DFT-PBEsol run on NaLiTa2O6 (Fm-3m), at 2.5 GPa finished: Poisson's ratio (Hill average) = 0.278, longitudinal speed of sound in a polycrystal = 7.459 km/s, transverse speed of sound in a polycrystal = 4.139 km/s, elastic Debye temperature = 598.0 K
DFT-PBE run on rock-salt tin antimonide finished: Poisson's ratio (Hill average) = 0.273, longitudinal speed of sound in a polycrystal = 3.582 km/s, transverse speed of sound in a polycrystal = 2.003 km/s, elastic Debye temperature = 213.2 K; vs experimental value: SnSb (rhombohedral, incommensurately modulated superlattice, R-3m): Debye temperature 208 K (calorimetric, specific heat)